Simulation summary

Zr2TiGe2 (P4/mbm)
functional: GGA-PBEsol
volume per atom: 18.0 Å³/atom

Ag2MnSiS4 (I-42m)
functional: SevenNet-0 (machine-learned potential)
volume per atom: 21.7 Å³/atom

V₆AlSn (Pm3̄)
functional: HSE
volume per atom: 14.1 Å³/atom

ordered In₀.₈Al₀.₂P₀.₄As₀.₆ (Cm)
functional: GGA-PBEsol
volume per atom: 25.9 Å³/atom

ordered Ta₁.₅Nb₂.₅N₃ (Amm2)
functional: HSE
volume per atom: 11.7 Å³/atom

Sc₃RuCoAl₂Ga₂ (Pm)
functional: r²SCAN
volume per atom: 16.5 Å³/atom

Rb₂InBiBr₅Cl (P1)
functional: HSE
volume per atom: 40.4 Å³/atom

YScAg₄ (Cmmm)
functional: MACE-MPA-0 (machine-learned potential)
volume per atom: 20.5 Å³/atom

ZrMnCu₄ (F4̄3m)
functional: GGA-PBEsol
volume per atom: 13.4 Å³/atom

Y₅Sc₃As₄P₄ (C2/m)
functional: optPBE-vdW
volume per atom: 22.4 Å³/atom

YZr2Zn9 (R-3m)
functional: r²SCAN
volume per atom: 16.5 Å³/atom

MgGa₂Te₄ (R3̄m)
functional: rVV10
volume per atom: 32.1 Å³/atom

AgAu₅In₄Sb₄ (P1̄)
functional: r²SCAN
volume per atom: 24.1 Å³/atom

ordered Y₃RhAl₂.₅In₀.₅Ge₂ (Amm2)
functional: PET-OMAD-S (machine-learned potential)
volume per atom: 19.5 Å³/atom

ordered In₀.₇₅Al₀.₂₅As (Amm2)
functional: PET-OMAD-S (machine-learned potential)
volume per atom: 26.8 Å³/atom

Ti₃Pt₃Ge₂Si (P6̄2m)
functional: GGA-PBEsol
volume per atom: 15.1 Å³/atom

Ba₂InTe₄ (P2₁/m)
functional: r2SCAN+SOC
volume per atom: 38.9 Å³/atom

CsNa₂TaSeS₃ (Cm)
functional: r²SCAN
volume per atom: 30.4 Å³/atom

MnFe₃PdNi₅ (Pmm2)
functional: r²SCAN
remark: doubtful: it relaxed to a cell whose proportions differ from the given one's by over 8%
volume per atom: 11.8 Å³/atom

Ta₃Nb₂Se₄ (Cm)
functional: GGA-PBEsol
volume per atom: 18.2 Å³/atom

LaPrMo₄Si₄C₂ (I4/mmm)
functional: GGA-PBEsol
volume per atom: 15.9 Å³/atom

Pd₅Zn (P6̄2m)
functional: r²SCAN
volume per atom: 14.7 Å³/atom

Rb₂TeBr₄I₂ (I4/m)
functional: GGA-PBEsol
volume per atom: 37.1 Å³/atom

In4GaScN6 (Pmm2)
functional: GFN1-xTB (tight binding)
volume per atom: 13.3 Å³/atom

ErTlSe₂ (R3̄m)
functional: PET-OMat-S (machine-learned potential)
volume per atom: 29.1 Å³/atom

Ga₂SiTe (I4̄2d)
functional: r²SCAN
volume per atom: 25.8 Å³/atom

LaAl (Cmcm)
functional: r2SCAN+SOC
volume per atom: 26.6 Å³/atom

Zr3TiB2 (Cm)
functional: HISS
volume per atom: 15.9 Å³/atom

Gd2S3-type Sc2O3 (Pnma)
functional: MACE-MPA-0 (machine-learned potential)
volume per atom: 10.7 Å³/atom
experiment: Sc2O3 (Ia-3): volume 11.89 Å³/atom (296 K, diffraction)

Ni₄AgAl₅ (P4/mmm)
functional: r²SCAN
volume per atom: 12.6 Å³/atom

CaPt₃Si (I4mm)
functional: GGA-PBEsol
volume per atom: 17.5 Å³/atom

tetragonal strontium stannate
functional: rSCAN
volume per atom: 13.2 Å³/atom
experiment: SrSnO3 (Pnma): volume 13.07 Å³/atom (diffraction)